First-principles data

Task: estimate the DFT-r2SCAN result for GaAl4P3As2 (space group R3m, no. 160) (remark: without LO-TO splitting).
Answer: highest zone-center phonon frequency 462 cm-1

Task: estimate the r2SCAN+D3(BJ) result for HgF2 (space group Fm-3m) (remark: without LO-TO splitting).
Answer: highest zone-center phonon frequency 249 cm-1

Q: What does WC give for RbTcF6 (space group Fm-3m) (remark: without LO-TO splitting)?
A: The highest zone-center phonon frequency is 661 cm-1.

Task: estimate the DFT-PBEsol result for germylsodium (space group R3m, no. 160) (remark: without LO-TO splitting).
Answer: highest zone-center phonon frequency 1658 cm-1

Task: estimate the DFT-r2SCAN result for Sr2Li2AsPO8 (space group Amm2, no. 38) (remark: without LO-TO splitting).
Answer: highest zone-center phonon frequency 1061 cm-1

In experiments on BiVO4 (monoclinic scheelite (clinobisvanite), C2/c), the highest zone-centre phonon is 826 cm⁻¹ (powder, Raman spectroscopy).
Task: estimate the PET-OMAD-S (machine-learned potential) result for tetragonal scheelite BiVO4 (space group I41/a) (remark: without LO-TO splitting).
Answer: highest zone-center phonon frequency 796 cm-1

Measurements on PdSe2 (orthorhombic puckered pentagonal layered, Pbca) at ambient pressure find a highest zone-centre phonon of 271.5 cm⁻¹ (300 K, Raman).
Task: estimate the vdW-DF3-opt2 result for PdSe2 (space group P21/c) (at 3 GPa) (remark: without LO-TO splitting).
Answer: highest zone-center phonon frequency 225 cm-1

Q: What does DFT-HSE06 give for Au2Cu (space group P4/nmm) (remark: without LO-TO splitting)?
A: The highest zone-center phonon frequency is 201 cm-1.

Task: estimate the DFT (LDA) result for MoCo (space group P4/mmm) (+1% biaxial strain in the (001) plane) (remark: without LO-TO splitting).
Answer: highest zone-center phonon frequency 237 cm-1

Q: What does PET-OMAD-S (machine-learned potential) give for BAl4AsSb4 (space group R3m) (remark: without LO-TO splitting)?
A: The highest zone-center phonon frequency is 547 cm-1.

Task: estimate the SevenNet-0 (machine-learned potential) result for Ca2AuCuP2 (space group P-6m2) (-0.5% biaxial strain in the (10-10) plane) (remark: without LO-TO splitting).
Answer: highest zone-center phonon frequency 311 cm-1

Task: estimate the DFT-r2SCAN result for LaScCu2 (space group P4/mmm) (remark: without LO-TO splitting).
Answer: highest zone-center phonon frequency 200 cm-1

Experimentally, unstrained CuInO2 (3-layer polytype, R-3m) has a highest zone-centre phonon of 678 cm⁻¹ (powder, Raman).
Q: What does SevenNet-0 (machine-learned potential) give for delafossite copper indium oxide (space group R-3m, no. 166) (applied [0001]–[1-100] shear of +3.6%) (remark: without LO-TO splitting)?
A: The highest zone-center phonon frequency is 642 cm-1.

Experimentally, unstrained Mg2SiO4 (Fd-3m) has a highest zone-centre phonon of 834 cm⁻¹ (Raman).
Task: estimate the DFT-PBEsol result for ringwoodite (magnesium orthosilicate) (-3.6% equibiaxial strain in (001), other strain components zero) (remark: without LO-TO splitting).
Answer: highest zone-center phonon frequency 884 cm-1

Task: estimate the DFT-r2SCAN result for CsAgOsO4 (space group I-4, no. 82) (remark: without LO-TO splitting).
Answer: highest zone-center phonon frequency 870 cm-1

Task: estimate the DFT (LDA) result for oxygen (space group P4_2/mnm, no. 136) (at 4.5 GPa) (remark: without LO-TO splitting).
Answer: highest zone-center phonon frequency 1607 cm-1

Task: estimate the DFT-PBEsol result for AlSiP (space group P3m1, no. 156) (remark: without LO-TO splitting).
Answer: highest zone-center phonon frequency 492 cm-1

Task: estimate the SevenNet-l3i5 (machine-learned potential) result for CdLuNO (space group Pmma, no. 51) (remark: without LO-TO splitting).
Answer: highest zone-center phonon frequency 511 cm-1

Task: estimate the HISS result for PtPdSn4 (space group P4/mmm) (remark: without LO-TO splitting).
Answer: highest zone-center phonon frequency 173 cm-1

Q: What does DFT-PBEsol give for TiAgAl6 (space group P4/mmm, no. 123) (remark: without LO-TO splitting)?
A: The highest zone-center phonon frequency is 318 cm-1.

Task: estimate the DFT-PBEsol result for Fr2Cs3RbH6 (space group Cm, no. 8) (remark: without LO-TO splitting).
Answer: highest zone-center phonon frequency 710 cm-1

Q: What does DFT-PBEsol give for AgGaSeTe (space group Cc, no. 9) (at 6 GPa) (remark: without LO-TO splitting)?
A: The highest zone-center phonon frequency is 266 cm-1.

Q: What does PET-OMAD-S (machine-learned potential) give for Ag2ZnPbS2Te2 (space group Fmm2, no. 42) (remark: without LO-TO splitting)?
A: The highest zone-center phonon frequency is 326 cm-1.

Task: estimate the DFT-r2SCAN result for AlNbO4 (space group F-43m) (at 8 GPa) (remark: without LO-TO splitting).
Answer: highest zone-center phonon frequency 1145 cm-1

Q: What does rev-vdW-DF2 give for Ta4W (space group R-3m) (-4.5% uniaxial strain along [11-20]) (remark: without LO-TO splitting)?
A: The highest zone-center phonon frequency is 180 cm-1.

Task: estimate the DFT-r2SCAN result for AuPd (space group Pmmn, no. 59) (remark: without LO-TO splitting).
Answer: highest zone-center phonon frequency 184 cm-1

Q: What does DFT-PBEsol give for L12 VRh3 (+1.5% uniaxial strain parallel to [111]) (remark: without LO-TO splitting)?
A: The highest zone-center phonon frequency is 242 cm-1.

Q: What does DFT-PBEsol give for Pb5S4Te (space group R-3m) (+2% biaxial strain in the (11-20) plane) (remark: without LO-TO splitting)?
A: The highest zone-center phonon frequency is 222 cm-1.

Experiment gives AgCNS (C2/c) a highest zone-centre phonon of 2150 cm⁻¹ (powder, Raman).
Task: estimate the DFT-r2SCAN result for AgCNS (space group R3m, no. 160) (remark: without LO-TO splitting).
Answer: highest zone-center phonon frequency 2232 cm-1

Q: What does DFT-PBEsol give for chalcopyrite silver aluminum disulfide (space group I-42d, no. 122) (under biaxial strain of -1.2% in the (001) plane) (remark: without LO-TO splitting)?
A: The highest zone-center phonon frequency is 442 cm-1.

Q: What does DFT-PBEsol give for Ti4N3 (space group Cmmm) (-0.75% uniaxial strain along [010]) (remark: without LO-TO splitting)?
A: The highest zone-center phonon frequency is 650 cm-1.

Q: What does Stillinger-Weber (force field) give for Cd4Zn3S6Se (space group R3m, no. 160) (under biaxial strain of -0.5% in the (0001) plane) (remark: without LO-TO splitting)?
A: The highest zone-center phonon frequency is 448 cm-1.